Computed values

Ti3Mn in Cmmm; PBE; length of lattice vector a 3.051 angstrom; lattice parameter b 4.677 angstrom; unit cell dimension c 8.593 angstrom; crystallographic density Dx 5.377 g/cm³; average nearest-neighbour interatomic distance 2.498 angstrom
Ge3Si3N8 in P-6, -2% [11-20] uniaxial strain; HSE06@PBE; calculated Eg^dir 4.836 eV
Cu3K3As2 in R-3m, (0001) biaxial strain, ε = +3%; GLLB-SC; CBM effective mass 0.52 m0
Sr2AgGaO4 in P4/mmm; PBE; length of lattice vector a 3.848 angstrom; unit cell dimension c 8.512 angstrom; crystallographic density Dx 5.492 g/cm³; average nearest-neighbour interatomic distance 2.146 angstrom; shortest Ga nearest-neighbour distance 1.924 angstrom; d_max from Ga to its first coordination shell 1.924 angstrom
Cd3HgS4 in P3m1, at the lattice parameters of HgZn3S4; PBE; CBM effective mass 0.11 m0
RuMo in Cmmm; rev-vdW-DF2; mean density of states in a window of roughly ±0.2 eV centred on EF 1.038 states/eV per atom
α-Bi2SeO5, +1% [001] uniaxial strain; PBE+D3(BJ); average volume per atom 16.2 Å3/atom; vs expt.: unstrained Bi2SeO5 (Aem2): volume = 15.91 Å³/atom (293 K, diffraction)
V2TiZrN4 in P2/m, under biaxial strain of +2.4% in the (001) plane, other dimensions fixed; r²SCAN (remark: doubtful); average nearest-neighbour interatomic distance 2.141 angstrom; shortest Zr nearest-neighbour distance 2.224 angstrom; d_max from Zr to its first coordination shell 2.229 angstrom
beta-tetraphosphorus pentasulfide, -0.75% [001] uniaxial strain; PBE0; calculated band gap 3.98 eV
In2SSe2 in P-3m1, (0001) biaxial strain, ε = -2%; r2SCAN+D3(BJ); ε⊥ (normal to the (0001) plane) 1.441 %
Li2MnAlF7 in Imma; PBE+U; length of lattice vector a 7.390 angstrom; lattice parameter b 10.40 angstrom; unit cell dimension c 6.930 angstrom
Cu3TeS3Cl in R3m; B3PW91; calculated band gap 1.84 eV
Sc6GaAlN8 in P3m1; PBEsol; directional harmonic mean hole mass ⟨1/mh*⟩⁻¹ 0.359 m0
Ni6PtMn in Fm-3m, +2.25% [001] uniaxial strain; PBEsol; crystallographic density Dx 10.98 g/cm³; average nearest-neighbour interatomic distance 2.499 angstrom; shortest Ni nearest-neighbour distance 2.499 angstrom; d_max from Ni to its first coordination shell 2.538 angstrom; mean transverse strain ε_trans -0.788 %
Mg3Zn2O5 in R-3m, -1.5% uniaxial strain along [0001]; PBE; average volume per atom 9.7 Å3/atom
cubic Laves phase Zn2Mg, Fd-3m symmetry before optimization; PBE (remark: doubtful: it includes the strain energy of another functional's geometry); E − E(P63/mmc) 0.06 meV atom⁻¹
Cu5Ni in C2/m, (001) biaxial strain, ε = +2%; EAM (force field); energy difference ΔE with respect to the unstrained lattice 7.777 meV atom⁻¹; mean in-plane stress (negative in compression) 5.160 GPa
RuCo2O4 in Imma; PBE; average volume per atom 10.2 Å3/atom
SnCsBr2I in Amm2; r²SCAN; average volume per atom 42.3 Å3/atom
AlLa3C in Pm-3m, +2.4% shear deformation between [110] and [001]; PBEsol; calculated band gap 0.00 eV
TaAs (tantalum arsenide) in I4_1md; SevenNet-0 (machine-learned potential); average volume per atom 17.7 Å3/atom
NiSn4 in Ccce; SCAN (remark: doubtful); mean density of states in a window of roughly ±0.2 eV centred on EF 0.366 states/eV per atom
PbCdSeTe in R3m, +0.8% uniaxial strain along [0001]; r²SCAN; length of lattice vector a 4.315 angstrom; unit cell dimension c 21.38 angstrom; crystallographic density Dx 7.603 g/cm³; average nearest-neighbour interatomic distance 2.987 angstrom; shortest Se nearest-neighbour distance 2.885 angstrom; d_max from Se to its first coordination shell 3.119 angstrom
Cd4NiSe5 in R3m, at 2 GPa; PBEsol; magnetic moment per atom 0.09 μB/atom
InS in C2/m; LDA (remark: without LO-TO splitting); highest phonon wavenumber at q = 0 (without LO–TO splitting) 299 cm⁻¹; vs expt.: InS (Pnnm): highest zone-centre phonon = 317.6 cm⁻¹ (single crystal, 300 K, Raman scattering)
LaPbAlTiO6 in P42/mmc; AM05 (remark: doubtful: it includes the strain energy of another functional's geometry); heat of formation -2.94 eV/atom
GaSc4N5 in R-3m; PBE; average volume per atom 11.1 Å3/atom
TiAu4S4 in I-42m; PBEsol; average volume per atom 21.0 Å3/atom
Cd2AsBr in R3m, at 2 GPa; PBE; average volume per atom 30.4 Å3/atom
RbNaHI in P4mm, +2% uniaxial strain along [001]; PBE; energy difference ΔE with respect to the unstrained lattice 0.899 meV atom⁻¹; stress along the uniaxial loading direction (positive for tension) 0.420 GPa
Ge5Si3 in P3m1, +1% [11-20] uniaxial strain; HSE06; calculated Eg^dir 0.769 eV
Al2Se3 (aluminum selenide) in R3, (0001) biaxial strain, ε = +1.5%; PBEsol; CBM effective mass 0.17 m0